[hybrid DFT (HSE06)] BaZrSe3 (space group Cmc21): calculated energy band gap = 0.1 eV
[DFT (r2SCAN)] hexagonal GeSi (space group No. 186): calculated energy band gap = 0.7 eV; vs observed: Si0.5Ge0.5 (alloy, amorphous): optical gap = 1.43 eV (film, hydrogenated a-Si,Ge:H, about 50 at.% Ge, magnetron sputtered, Tauc plot)
[hybrid DFT (HSE06)] trigonal V5Tl3O14 (space group No. 157): calculated energy band gap = 2.9 eV
[hybrid DFT (HSE06)] trigonal Al2K2As2O7 (space group No. 164): calculated energy band gap = 5.6 eV
[hybrid DFT (HSE06)] trigonal MgLaNaH6 (space group No. 156): calculated energy band gap = 3.7 eV
[DFT (r2SCAN)] KAgZnS2 (space group I-4m2): calculated energy band gap = 1.2 eV
[hybrid DFT (HSE06)] rhombohedral Bi2TeSeS (space group No. 160): calculated energy band gap = 1.1 eV
[r2SCAN+rVV10] YGaS2 (space group R-3m): calculated energy band gap = 1.0 eV
[hybrid DFT (HSE06)] rhombohedral BiLi6KO6 (space group No. 166): calculated energy band gap = 3.4 eV
[DD-r2SCANH with spin-orbit coupling] orthorhombic HfAlF7 (space group No. 67): calculated energy band gap = 12.0 eV
[GW (G₀W₀@r2SCAN)] SbB5O8F2 (space group Cmc21): calculated energy band gap = 7.8 eV
[DFT (r2SCAN)] tetragonal Bi2PdLa (space group No. 129): calculated energy band gap = 0.0 eV
[hybrid DFT (HSE06)] orthorhombic BeAl2O4 (beryllium aluminum oxide) (space group No. 62): calculated energy band gap = 8.3 eV; vs observed: band gap = 9.0 eV (chrysoberyl, single crystal)
[r2SCAN+rVV10] hexagonal Cr2Se3 (dichromium triselenide) (space group No. 193): calculated energy band gap = 0.0 eV
[hybrid DFT (HSE06)] BiCuW2O8 (space group P-1): calculated energy band gap = 2.6 eV; vs observed: smallest direct gap = 1.95 eV (triclinic, powder, UV-vis absorption)
[hybrid DFT (HSE06)] cubic CCl4 (tetrachloromethane) (space group No. 215): calculated energy band gap = 5.2 eV
[G0W0 with spin-orbit coupling] hexagonal barium dihydride: calculated energy band gap = 3.6 eV
[DFT (r2SCAN)] orthorhombic GaZn2Cu2Sc (space group No. 65): calculated energy band gap = 0.0 eV
[HSE06+D3] Sb2O2ClF (space group Cm): calculated energy band gap = 4.0 eV
[hybrid DFT (HSE06)] rhombohedral AlAuGeTe3 (space group No. 160): calculated energy band gap = 0.3 eV
[DFT (r2SCAN)] triclinic BaP2O6 (barium metaphosphate) (space group No. 1): calculated energy band gap = 6.1 eV
[hybrid DFT (HSE06)] tetragonal MgBaSbF (space group No. 129): calculated energy band gap = 1.8 eV
[G0W0 with spin-orbit coupling] orthorhombic BiSI (bismuth sulfide iodide) (space group No. 59): calculated energy band gap = 1.7 eV; vs observed: BiSI (Pnma): band gap = 1.63 eV (band-edge photoluminescence peak at room temperature)
[hybrid DFT (HSE06)] triclinic LiReO4·H2O (space group No. 2): calculated energy band gap = 5.7 eV